DFT results

Li2H6S3O [Cm] was studied in RPA@r²SCAN, where its E_f equals -0.7 eV per atom.
Within SG4, CdZn4Te5 [Imm2] is found to have a directional harmonic mean hole mass ⟨1/mh*⟩⁻¹ of 0.210 m_e.
Within B3LYP, Cu2AlBSe4 [I-4] is found to have a calculated bandgap energy of 3.0 eV.
Within DFT-PBEsol, NbCa5O6 [C2/m] (uniaxially strained by +2.4% along [100], zero transverse strain) is found to have a density of states N(E) averaged over approximately EF ± 0.4 eV of 0.484 states/eV per atom, a ΔE vs. the undeformed cell of 5.302 meV/atom and a uniaxial normal stress (compression negative) of 5.407 GPa.
Si3N [P6322] was studied in TM, where its E_f equals 0.6 eV per atom.
PtNiF6 [R-3] was studied in r²SCANh, where its volume per atom equals 12 Å³ per atom. Measurements on it find a volume of 12.00 Å³/atom (diffraction).
AuAgCs2Te2 [P-6m2] (-1% strain applied along the [0001] axis) was studied in DFT-r2SCAN, where its ΔE vs. the undeformed cell equals 0.368 meV/atom and its uniaxial normal stress (compression negative) equals -0.315 GPa.
Within evGW@r²SCAN, AlCdIrTi [F-43m] is found to have a calculated bandgap energy of 0.6 eV.
Sn5SSe3Te [R3m] (+0.75% strain applied along the [0001] axis) was studied in DFT-HSE06, where its calculated minimum direct band gap equals 0.362 eV, its ΔE vs. the undeformed cell equals 0.155 meV/atom and its uniaxial normal stress (compression negative) equals 0.200 GPa.
Within PET-OMAD-S (machine-learned potential), RuMoTi2 [Fm-3m] is found to have an E_f of -0.4 eV per atom.
Within DFT-r2SCAN, MoTi5 [P-1] is found to have an E_f of 0.0 eV per atom.
Within DFT-r2SCAN, Ge3Si [Pmma] (under biaxial strain of -3% in the (010) plane) (remark: doubtful: the gap is so narrow that the bands may be crossed or inverted) is found to have a calculated bandgap energy of 0.1 eV.
Within PET-OMAD-S (machine-learned potential), Cd3MgSe4 [P-43m] is found to have a G_VRH of 14.01 GPa, a Young's modulus (Voigt–Reuss–Hill average) of 38.37 GPa, a maximum phonon frequency at Γ (simulation cell) of 269.8 cm-1, a mixing enthalpy with respect to F-43m MgSe and F-43m CdSe of 1.870 meV/atom, a ν_VRH of 0.370 and a longitudinal acoustic velocity (polycrystalline average) of 3.649 km/s.
GaIn4P2Sb3 [R3m] (cell parameters taken from In4GaAs2Sb3) was studied in r²SCAN+D3(BJ)+SOC, where its calculated bandgap energy equals 0.0 eV.
Within DFT-HSE06, Au4Cs4Se2TeS [Imm2] is found to have a calculated bandgap energy of 2.6 eV.
zirconium monotelluride (ZrTe) [P4/nmm] was studied in DFT-r2SCAN, where its softest optical mode frequency at q = 0 (negative if unstable) equals 53.41 cm-1.
Within DFT-HSE06, Y2GaAlC [P4/mmm] is found to have an E_f of -0.5 eV per atom.
HgCd3Se4 [P-43m] was studied in OFR2, where its volume per atom equals 28 Å³ per atom.
Within DFT-r2SCAN, Al4Cu3Ti [P4/mmm] is found to have an E_f of -0.2 eV per atom.
Within r²SCAN+D3(BJ), RhZnScO4 [Imma] is found to have a CBM effective mass of 0.59 m_e.
Na2HfSeO6 [R-3] (on the lattice of Na2HfTeO6) was studied in DFT-r2SCAN (remark: without LO-TO splitting), where its highest optical phonon frequency at Γ equals 784 cm-1.
Ge3C [P-3m1] was studied in GFN1-xTB (tight binding), where its B0 equals 95 GPa.
Within DFT-r2SCAN, rock-salt zirconium nitride [Fm-3m] (sheared by +4.5% between the [001] and [110] axes) is found to have an average nearest-neighbour interatomic distance of 2.293 Å, a shortest bond length from N to its first coordination sphere of 2.293 Å and a d_max from N to its first coordination shell of 2.294 Å.
Within AM05, Al2Si2SO5 [Cm] (remark: doubtful) is found to have a CBM effective mass of 1.18 m_e.